YMg2 (Fd-3m, #227) by DFT (r2SCAN) → G 24 GPa, E 62 GPa
Ca4Mn3O3(BO3)3(CO3) (P63) by r2SCAN+U → G 64 GPa, E 161 GPa
Ca2SnGeTe4 (Cm) by DFT (r2SCAN) → G 18 GPa, E 46 GPa
AlSi2ON3 (P21/m, #11) by DFT (PBEsol) → G 84 GPa, E 223 GPa [experiment: AlSi2ON3 (β, P63/m): Young's modulus = 230 GPa (ceramic)]
ordered Ti5Ge0.5Si2.5 (I422, #97) by DFT (r2SCAN) → G 85 GPa, E 213 GPa
chalcopyrite magnesium silicon arsenide by DFT (r2SCAN) → G 32 GPa, E 83 GPa
PbGeTe2 (R3m, #160) by r2SCAN+rVV10 → G 21 GPa, E 52 GPa
Ge4Te3S (R-3m) by r2SCAN+rVV10 → G 20 GPa, E 49 GPa
Ge4SiS6 (Cc) by r2SCAN+rVV10 → G 8 GPa, E 20 GPa
NiCd (Fd-3m, #227) by DFT (r2SCAN) → G 41 GPa, E 110 GPa
CsFeO4 (Pnma, #62) by r2SCAN+U → G 6 GPa, E 17 GPa
SnSO4 (P-1) by r2SCAN+rVV10 → G 14 GPa, E 37 GPa
Cu2Si3B2S10 (C222, #21) by DFT (r2SCAN) → G 45 GPa, E 109 GPa
Ti2Nb7O9 (P4/mmm) by r2SCAN+U → G 145 GPa, E 363 GPa
Co3Mn7O11 (P21, #4) by r2SCAN+U → G 31 GPa, E 87 GPa
Zn4InO5(NO3) (P21, #4) by r2SCAN+rVV10 → G 22 GPa, E 57 GPa
Ba3Mo2O8 (C2/c, #15) by r2SCAN+U → G 27 GPa, E 69 GPa
Rb2KAg9Au6 (P6/mmm, #191) by DFT (r2SCAN) → G 27 GPa, E 72 GPa
cooperite (platinum(II) sulfide) by r2SCAN+rVV10 → G 34 GPa, E 95 GPa
Ba3CaMg5Bi6 (Cm, #8) by DFT (r2SCAN) → G 21 GPa, E 52 GPa
antimony selenide (P-3m1, #164) by r2SCAN+rVV10 → G 18 GPa, E 45 GPa
CoNiPtSi6 (Imm2, #44) by DFT (r2SCAN) → G 64 GPa, E 170 GPa
rocksalt indium monotelluride by DFT (r2SCAN) → G 15 GPa, E 41 GPa
zinc gallate (P4122, #91) by DFT (r2SCAN) → G 88 GPa, E 232 GPa [experiment: ZnGa2O4 (Fd-3m): Young's modulus = 227 GPa (polycrystal)]